Simulation summary

r2SCAN meta-GGA run on ordered Sn0.5Ge0.25Si0.25(11-20) in R3m, #160, 8.5 Å film with H-terminated surfaces finished: conduction band minimum below the vacuum level = 3.69 eV
PBE0@PBE run on ordered In0.5Ga0.5Se in R3m, #160, nanosheet, number of layers: 4 (remark: doubtful) finished: ionisation energy = 5.66 eV
HSE06 hybrid DFT run on zincblende BP(1 1 0) in F-43m, #216, t_film = 16.0 Å finished: conduction band minimum below the vacuum level = 4.80 eV
r²SCAN+rVV10 run on YScAl2O6 in R3 finished: K0 = 196 GPa
DFT (PBE) run on ZrTiSiGe(0 1 0) in P21/m, #11, t_film = 3.7 Å (remark: doubtful: it includes the strain energy of another functional's geometry) finished: surface formation energy = 1.67 J m⁻²
DFT (PBE) run on NaMnP(1 0 0) in P4/nmm, #129, t_film = 9.4 Å finished: mean NN distance = 2.496 Å, slab thickness d between the centres of the outermost atoms = 7.853 Å, minimum atomic pair distance r_min = 2.252 Å
GLLB-SC run on ordered GeTe0.5Se0.5 in Pmc21, #26, nanosheet, number of layers: 2 (remark: doubtful: the cells may differ in a second way, such as a distortion that only some of them made, so their differences needn't come from the stated change) finished: electron band mass = 0.18 m_e
DFT (PBE) run on PbSnO2 in P4/nmm, #129, nanosheet, number of layers: 4 finished: calculated minimum direct band gap = 1.738 eV
DFT (PBE) run on InGaO3 in Cm, #8, As at the O position (next to 2 Ga), on 1 of 18 sublattice sites finished: unit cell dimension a = 13.53 Å, b = 3.373 Å, lattice constant c = 6.069 Å, volume change per atom = 6.660 %
DFT (PBE) run on TiNbGe4(1 1 0) in F222, #22, t_film = 6.6 Å finished: surface formation energy = 1.31 J m⁻²
MS2 run on Sr2RuNbO6 in I4/m, #87 finished: N(E) within ~0.4 eV of EF = 0.256 states/eV per atom, spin polarisation of the electronic states near the Fermi level = -75.47 %, largest local magnetic moment (spin contribution) = 0.785 μ_B
DFT (PBEsol) run on AlFeCo2 in P4/mmm, Mo substituting for Fe, 12.5% Mo finished: unit cell dimension a = 3.984 Å, lattice constant c = 2.867 Å, mean distance between the dopant and its 8 nearest neighbours = 2.474 Å, volume change per atom = 1.372 %
DFT (PBEsol) run on VMoN2 in P-6m2, #187 finished: ΔEf = -0.93 eV per atom
PET-OMat-S (machine-learned potential) run on MgSn2Zn3S3Se3 in P31m, #157 finished: ΔEf = -0.60 eV per atom
Stillinger-Weber (force field) run on ordered Cd0.6Hg0.4Te in I-4m2, #119 finished: atomic volume = 33.9 Å^3/atom
DFT-LDA run on ordered Sb2Se1.5Te1.5 in Pm, #6, nanosheet, number of layers: 2 (remark: doubtful: the k-points may have missed a band edge, or a crossing of bands) finished: calculated Eg = 0.41 eV; vs measured: bulk Sb2Se1.5Te1.5 (alloy): optical gap = 0.09 eV (optical properties)
DFT (PBEsol) run on Pt3In2 in P63/mmc, (0001) surface, 20.6 Å film finished: E_vac − EF = 4.90 eV
DFT-LDA run on orthorhombic Ag2SO4(0 0 1) in Fddd, #70, t_film = 6.1 Å (remark: doubtful: it includes the strain energy of another functional's geometry) finished: surface formation energy = 0.61 J m⁻²
PBE+D3 run on β-Ga2O3 in C2/m, (100) surface, 17.9 Å film finished: conduction band minimum below the vacuum level = 4.83 eV; vs measured: electron affinity = 4 eV (single crystal, (100) face, photoemission spectroscopy)
PET-OMAD-S (machine-learned potential) run on NiB in Cmcm, #63, neutral H interstitial, 24-atom simulation cell, B-rich chemical potentials finished: formation energy E_f = 1.25 eV
SevenNet-0+D3(BJ) (machine-learned potential) run on MgZn4S4Se in Cm, #8, neutral vacant S site (site 3 of 4), 30-atom simulation cell, with respect to the elemental phases finished: formation energy E_f = 4.19 eV
WC run on Ge2Sb2Te5(0 1 0) in Cm, #8, t_film = 12.2 Å finished: ionisation energy = 4.52 eV
WC run on Ta3NbV2N6 in P3, #143 finished: N(E) within ~0.4 eV of EF = 0.205 states/eV per atom
EAM (force field) run on Fe2PtNi(1 1 0) in Pmmm, #47, t_film = 6.4 Å finished: surface formation energy = 2.13 J m⁻²